First-principles data

crystal & symmetry & functional & result & experimental value \\
\hline
MnCO3 & No. 62 & r2SCAN+U & largest atomic magnetic moment 4.31 Bohr magnetons; saturation magnetization 0.00 T; energy gain of the FM state over the most stable alternative spin configuration -14 meV per magnetic atom & MnCO3 (calcite, R-3c): ordered moment 5 μB (for Mn) \\
EuPSe3 & No. 14 & r2SCAN meta-GGA & largest atomic magnetic moment 6.88 Bohr magnetons; saturation magnetization 0.62 T; energy gain of the FM state over the most stable alternative spin configuration 1 meV per magnetic atom & - \\
AuTe2Cl & No. 63 & r2SCAN+rVV10 & V/N 26.7 Å3/atom & volume 26.16 Å³/atom (diffraction) \\
Mn2FeWO6 & No. 1 & G0W0 from HSE06 & minimum direct quasiparticle gap within a single spin channel (G_0W_0, HSE06 starting point) 2.17 eV; CBM exchange splitting (G0W0, HSE06 starting point) 0.05 eV; G₀W₀(HSE06) fundamental gap 2.05 eV; splitting between majority- and minority-spin valence band edges in HSE06-based G0W0 1.43 eV & - \\